First-principles data

When trigonal ordered Sn₀.₁₂₅Si₀.₈₇₅C (P3m1) is calculated with GFN1-xTB (tight binding), the volume is 12 A^3/atom.

When triclinic Te₅Se₇ (P1) is calculated with GGA-PBEsol, the volume is 27 A^3/atom.

We ran GGA-PBEsol on tetragonal Sn₃CaSe₂S₂ (P4/mmm) and found that its volume is 25 A^3/atom.

When WVC2 (Pmm2) is calculated with MACE-MPA-0 (machine-learned potential), the volume is 10 A^3/atom.

When tetragonal ZnMgNa₂As₂ (P-4m2) (+2% (001) biaxial strain) is calculated with PET-MAD-S 1.6 (machine-learned potential), the volume is 22 A^3/atom.

We ran GGA-PBEsol on tetragonal SnSi₂C₃ (I-4m2) (+1.2% (001) biaxial strain) and found that its volume is 12 A^3/atom.

We ran SevenNet-0 (machine-learned potential) on rhombohedral Sn₃TiSe₈ (R-3m) and found that its volume is 27 A^3/atom.

We ran MACE-MPA-0 (machine-learned potential) on MnFeNi2 (Imm2) (+1% biaxial strain in the (001) plane) and found that its volume is 12 A^3/atom.

When orthorhombic Pb₃C₂Ge (Cmc2₁) (under 2 GPa) is calculated with GGA-PBEsol, the volume is 21 A^3/atom.

We ran PBE+D3(BJ) on rhombohedral ReNbS₂Se₂ (R3m) (under 3 GPa) and found that its volume is 18 A^3/atom.

When anatase TiO₂ (-1.5% (100) biaxial strain) is calculated with PET-OMAD-S (machine-learned potential), the volume is 11 A^3/atom. As measured, unstrained TiO2 (I41/amd) has a volume of 11.17 Å³/atom (diffraction).

We ran rSCAN on fcc Pt and found that its volume is 15 A^3/atom. Experiment gives Pt (Fm-3m) a volume of 15.08 Å³/atom (diffraction).